First-principles data

Formula  Space group  System  Functional  Calculated Eg [eV]  lab value
YRhBC  P4/nmm  -  r²SCAN  0.0  -
Hf₂CrPd  Fm3̄m  -  HSE06  0.0  -
SrAl₂O₄  Ama2  -  LDA  3.8  SrAl2O4 (P21): band gap 6.5 eV
GaAl₄N₅  R3m  at 4 GPa  mTASK  4.3  -